First-principles data

DFT (r2SCAN) gives Sc<sub>6</sub>NiRu<sub>2</sub>Ir<sub>3</sub> [#12] a Ru–neighbour distance averaged over the 8 closest atoms of 2.764 Å and a Ni–neighbour distance averaged over the 8 closest atoms of 2.773 Å. hybrid DFT (HSE06) gives CdAlGaSe<sub>2</sub>Te<sub>2</sub> [#5] a calculated band gap of 2.31 eV. DFT (PBEsol) gives LiNb<sub>3</sub>O<sub>8</sub> [#8] a volume of 13.2 Å^3/atom. When LiNb3O8 (P21/c) is measured, the volume is 11.40 Å³/atom (diffraction). PET-OMat-S (machine-learned potential) predicts that CdHg2ZnTe4 [R3m] has a softest optical mode frequency at q = 0 (negative if unstable) of 20.76 1/cm. DFT (PBEsol) gives SrCaLa2Pt8 [C2/m] an incompressibility of 106 GPa. rVV10 gives NbReMo2Se8 [Pmm2] a softest optical mode frequency at q = 0 (negative if unstable) of 24.45 1/cm. rVV10 gives 1T-TaTe<sub>2</sub> [#164] a D(E) averaged from about 0.4 eV below to about 0.4 eV above E<sub>F</sub> of 0.588 states/eV per atom and a maximum phonon frequency at Γ (simulation cell) of 203.7 1/cm. DFT (LDA) predicts that Te<sub>2</sub>Se [#186] (+3% uniaxial strain along [1-100], other dimensions held) has a calculated direct band gap of 0.506 eV. DFT (PBEsol) gives AgBiSe [#62] an incompressibility of 34 GPa. hybrid DFT (HSE06) gives Mg<sub>2</sub>Zn<sub>2</sub>STe<sub>3</sub> [#25] (on the lattice of Mg2Cd2STe3) a ⟨d<sub>NN</sub>⟩ of 2.631 Å and an average Zn-site bond length (4 nearest neighbors) of 2.699 Å. DFT (PBEsol) predicts that Si<sub>2</sub>Ge<sub>3</sub>C [#44] (+1% biaxial strain in the (001) plane) has a D(E) averaged from about 0.2 eV below to about 0.2 eV above E<sub>F</sub> of 0.048 states/eV per atom, a strain-induced change in total energy of 1.912 meV/atom and an average in-plane stress (tensile positive) of 1.719 GPa. PET-OMAD-S (machine-learned potential) predicts that Ba<sub>2</sub>NF [#166] (at 6 GPa) has a volume of 20.3 Å^3/atom. hybrid DFT (HSE06) predicts that CrMo4 [R-3m] (remark: without LO-TO splitting) has a highest Γ-point phonon frequency of 279 1/cm. SCAN+rVV10 predicts that HfAuZn<sub>2</sub> [#225] has a ΔE<sub>f</sub> of -0.27 eV atom⁻¹. SevenNet-0 (machine-learned potential) predicts that Pd<sub>6</sub>Au<sub>2</sub>CdAg<sub>3</sub> [#107] (remark: without LO-TO splitting) has a highest Γ-point phonon frequency of 166 1/cm. DFT (r2SCAN) predicts that CdTiO<sub>3</sub> [#36] (on the lattice of ZnTiO3) (remark: without LO-TO splitting) has a highest Γ-point phonon frequency of 762 1/cm. When unstrained CdTiO3 (R-3) is measured, the highest zone-centre phonon is 694 cm⁻¹ (powder, Raman spectroscopy). DFT (PBEsol) gives NbTi<sub>2</sub>Ru [#123] an elastic modulus C<sub>13</sub> of 125.6 GPa, an elastic modulus C<sub>33</sub> of 221.1 GPa, an elastic modulus C<sub>44</sub> of 77.39 GPa, an isotropically averaged Drude plasma energy of 5.520 eV, an ω<sub>p</sub> (basal plane) of 6.127 eV and an intraband plasma frequency ω<sub>p</sub> (E ∥ c) of 4.042 eV. hybrid DFT (HSE06) predicts that VNi [#123] has a volume of 11.5 Å^3/atom. r2SCAN+D3(BJ) predicts that rhombohedral As<sub>2</sub>Te<sub>3</sub> (-1.5% uniaxial strain along [0001]) has a softest optical mode frequency at q = 0 (negative if unstable) of -27.15 1/cm. MACE-MPA-0 (machine-learned potential) gives IrCu4Al3 [P3m1] a ΔE<sub>f</sub> of -0.10 eV atom⁻¹. hybrid DFT (HSE06) gives HfCu4ZnAl2 [P4/mmm] a volume of 14.2 Å^3/atom. hybrid DFT (HSE06) gives HgGa<sub>4</sub>As<sub>4</sub>Se [#160] (remark: without LO-TO splitting) a highest Γ-point phonon frequency of 277 1/cm. DFT (PBEsol) predicts that Hf<sub>5</sub>Pt<sub>3</sub> [#115] (+1% uniaxial strain along [001]) has a softest optical mode frequency at q = 0 (negative if unstable) of 65.60 1/cm. TASK gives Ga<sub>2</sub>AlAs<sub>3</sub> [#119] (at 0.5 GPa) a calculated direct band gap of 2.084 eV. DFT (r2SCAN) gives Hf<sub>2</sub>RuRh [#225] a D(E) averaged from about 0.2 eV below to about 0.2 eV above E<sub>F</sub> of 0.763 states/eV per atom and a mean magnitude of the group velocity on the Fermi surface of 4.171 10⁵ m/s. SevenNet-0 (machine-learned potential) predicts that PbTe<sub>2</sub> [#140] (+4.5% shear strain between [110] and [001]) (remark: without LO-TO splitting) has a highest Γ-point phonon frequency of 170 1/cm. LDA+SOC predicts that Fr2NaGaF6 [Fm-3m] has an incompressibility of 50 GPa. DFT (PBEsol) gives Sc2Cu2S2TeSe [Cm] (remark: without LO-TO splitting) a highest Γ-point phonon frequency of 311 1/cm. MACE-MPA-0 (machine-learned potential) gives ZrRh<sub>3</sub>B [#221] (remark: without LO-TO splitting) a highest Γ-point phonon frequency of 555 1/cm. DFT (r2SCAN) gives NbMoSSe<sub>3</sub> [#156] (remark: doubtful: it includes the strain energy of another functional's geometry) a ΔE<sub>f</sub> of -0.87 eV atom⁻¹. r2SCAN+D3(BJ) gives Pt<sub>3</sub>RhCu<sub>2</sub>Al<sub>6</sub> [#107] (-1% biaxial strain in the (001) plane) a volume of 13.4 Å^3/atom. r2SCAN+D3(BJ)+SOC gives Cu3AuAg8 [C2/m] a D(E) averaged from about 0.4 eV below to about 0.4 eV above E<sub>F</sub> of 0.249 states/eV per atom.